DFT results

lead hydride (PbH$_{4}$) [C2/c, monoclinic], at p = 1 GPa by evGW@r2SCAN -> calculated electronic band gap 7.04 eV
alpha-KrF2 [I4/mmm], at 4 GPa by HSE06+D3 -> calculated electronic band gap 5.10 eV
Pb2Sn2HgS5 [Cm] by DFT-LDA -> calculated electronic band gap 0.50 eV
Ta2Si [I4/mcm], +0.8% uniaxial strain along [110] by GGA-PBEsol -> calculated electronic band gap 0.00 eV [lab value: unstrained Ta2Si (I4/mcm): band gap = 0 eV (metallic, no gap)]
ordered GaP$_{0.5}$Sb$_{0.5}$ [Pmc2$_{1}$, orthorhombic] by HSE06 hybrid DFT -> calculated electronic band gap 0.86 eV
KInI3 [R3] by r2SCAN+D3(BJ) -> calculated electronic band gap 1.11 eV
Ga$_{6}$P$_{2}$AsSb$_{3}$ [P3m1, trigonal], +2% biaxial strain parallel to (0001) by DFT-LDA -> calculated electronic band gap 0.00 eV
A15 Nb$_{3}$Sn [Pm$\bar{3}$n, cubic], -1% biaxial strain parallel to (110) by HSE06 hybrid DFT -> calculated electronic band gap 0.00 eV [lab value: unstrained Nb3Sn (A15, Pm-3n): band gap = 0 eV (a metal, no gap)]
C$_{2}$H$_{3}$N [P2$_{1}$/c, monoclinic] by DFT-LDA -> calculated electronic band gap 5.94 eV
PbCd3Se2S2 [P1], Cm order with 54% unlike pairs by HSE06 hybrid DFT -> calculated electronic band gap 1.91 eV
SrHfGe$_{2}$O$_{6}$ [F$\bar{4}$3m, cubic] by HSE06 hybrid DFT -> calculated electronic band gap 3.67 eV
tetrataenite (NiFe), -1.5% strain applied along the [100] axis by GGA-PBEsol (remark: not the ground state) -> calculated electronic band gap 0.00 eV
EuOI [P4/nmm, tetragonal] by rev-vdW-DF2 -> calculated electronic band gap 0.00 eV
MnBGe [P2$_{1}$/m, monoclinic], at the lattice parameters of MnBSi by optPBE-vdW -> calculated electronic band gap 0.00 eV
ZnHF [Pmn2$_{1}$, orthorhombic], at the lattice parameters of MgHF by r2SCAN meta-GGA -> calculated electronic band gap 2.41 eV
Li$_{9}$NSe$_{3}$ [Pm$\bar{3}$m, cubic] by HSE06 hybrid DFT -> calculated electronic band gap 3.22 eV
niobium molybdenum oxide (Nb$_{2}$MoO$_{8}$) [Cmm2, orthorhombic], at the lattice parameters of V$_{2}$MoO$_{8}$ by B3LYP -> calculated electronic band gap 3.09 eV
TeAsCl [C2/m, monoclinic] by HSE06+D3 -> calculated electronic band gap 0.68 eV
CdSeO4 [Pmn21] by PBE0@PBE -> calculated electronic band gap 4.76 eV
In$_{2}$SnSi$_{3}$O$_{11}$ [P1, triclinic] by r2SCAN+D3(BJ) -> calculated electronic band gap 2.83 eV
intermetallic YPd [Cmcm, orthorhombic], at the lattice parameters of YCu by r2SCAN meta-GGA -> calculated electronic band gap 0.00 eV
calcium aluminum telluride (Ca$_{2}$Al$_{2}$Te$_{5}$) [P$\bar{3}$m1, trigonal], -0.8% biaxial strain parallel to (0001) by HSE06+D3 -> calculated electronic band gap 1.13 eV
vanadium tin telluride (VSn$_{4}$Te$_{10}$) [P$\bar{3}$m1, trigonal] by HISS -> calculated electronic band gap 0.00 eV
Hf$_{2}$SnS$_{4}$Se$_{2}$ [P3m1, trigonal], at p = 1 GPa by vdW-DF-cx -> calculated electronic band gap 0.54 eV
SiS$_{2}$ [I4/mcm, tetragonal], at the lattice parameters of SiSe$_{2}$ by HSEsol -> calculated electronic band gap 4.18 eV
aluminum zirconium carbide (AlZr$_{5}$C$_{6}$) [C2/m, monoclinic] by HSE06 hybrid DFT -> calculated electronic band gap 0.00 eV
Ag$_{2}$MgSnSTe$_{3}$ [Cc, monoclinic], at the lattice parameters of Ag$_{2}$CdSnSTe$_{3}$ by HISS -> calculated electronic band gap 1.20 eV
GeO$_{2}$ [Pbca, orthorhombic], at the lattice parameters of TiO$_{2}$ by TPSS -> calculated electronic band gap 1.07 eV [lab value: unstrained GeO2 (rutile, P42/mnm): band gap = 4.68 eV (10 K, optical absorption)]
cesium scandium silver fluoride (Cs$_{2}$ScAgF$_{6}$) [Fm$\bar{3}$m, cubic] by DD-r2SCANH -> calculated electronic band gap 8.11 eV
RbMnSb [P4/nmm] by HSE06 hybrid DFT -> calculated electronic band gap 1.61 eV
Ca6Tl2O [Fm-3m] by AM05 -> calculated electronic band gap 0.00 eV
silver indium telluride (AgInTe$_{2}$) [P2$_{1}$, monoclinic] by evGW0@r2SCAN -> calculated electronic band gap 0.39 eV [lab value: AgInTe2 (I-42d): band gap = 1.03 eV]